Simulation summary

Formula & Space group & Case & observed & Theory & Remark & Result \\
\hline
MnZn$_3$O$_4$ & No. 215 & - & - & r²SCAN & - & average volume per atom 12.1 Å3/atom \\
LaSeCl & F-43m & - & - & GGA-PBEsol & - & arithmetic mean of the Voigt and Reuss shear moduli 19.73 GPa; VRH Young's modulus 53.22 GPa; elastic constant C$_{11}$ 109.9 GPa; elastic constant C$_{12}$ 33.15 GPa; elastic constant C$_{44}$ 12.20 GPa \\
ordered In$_{0.25}$Al$_{0.75}$P$_{0.25}$Sb$_{0.75}$ & No. 160 & - & - & PET-OMat-S (machine-learned potential) & - & enthalpy of formation -0.19 eV atom⁻¹ \\
ordered BaS$_{0.5}$Te$_{0.5}$ & No. 160 & - & - & AM05 & - & calculated min. direct gap 1.916 eV \\
ZrTa$_2$Ru & No. 99 & - & - & HSE & without LO-TO splitting & top zone-centre optical mode 226 cm-1 \\
NaAlSnO4 & I-4 & - & - & GGA-PBEsol & - & enthalpy of formation -2.09 eV atom⁻¹ \\
SrCaS2 & R-3m & +3% biaxial strain in the (10-10) plane & - & HSE & - & calculated electronic band gap 3.37 eV \\
lanthanum(III) oxide & No. 62 & - & La2O3 (Ia-3): volume = 18.62 Å³/atom (diffraction) & r²SCAN & - & average volume per atom 15.8 Å3/atom \\
Pt$_5$Al$_3$ & No. 65 & - & Pt5Al3 (Pbam): formation enthalpy = -704 kJ/mol (quoted from the de Boer and Pretorius compilations) & r²SCAN & - & enthalpy of formation -0.96 eV atom⁻¹ \\
Co3N & P6322 & -0.75% biaxial strain in the (11-20) plane & - & HSE & - & largest local spin magnetic moment μ$_{spin}$ 1.422 μB \\
LaCuAl$_5$ & No. 123 & - & - & r²SCAN & - & ρ$_{ph}$(300 K) in the ab plane 17.96 micro-ohm cm; phonon resistivity ρ$_{ph}$ parallel to c at room temperature 31.39 micro-ohm cm; λ$_e$-ph 0.471; mean free path of electrons at room temperature 7.962 nm \\
ordered Sc$_{0.8}$Ga$_{0.2}$N & No. 71 & - & - & GGA-PBEsol & - & calculated min. direct gap 0.747 eV \\
RaMg$_2$S$_3$ & No. 71 & - & - & PET-MAD-S 1.6 (machine-learned potential) & - & average volume per atom 24.1 Å3/atom \\
TiO2-II & Pbcn & - & a = 4.531, b = 5.501, c = 4.906 Å (powder, on the paper's own axes), density = 4.33 g/cm³ (columbite TiO2-II) & r²SCAN & - & unit-cell parameter a 4.546 Å; b lattice parameter 5.513 Å; c-axis length 4.894 Å; D$_{calc}$ 4.325 g/cm^3; avg. NN distance r$_{NN}$ 1.869 Å; shortest bond length from Ti to its first coordination sphere 1.869 Å \\
SrRu2SiP & I4mm & - & - & revTPSS & - & density of states within about 0.2 eV of the Fermi energy 0.453 states/eV per atom \\
Au$_2$AgZn & No. 6 & - & - & HSE & - & enthalpy of formation -0.11 eV atom⁻¹ \\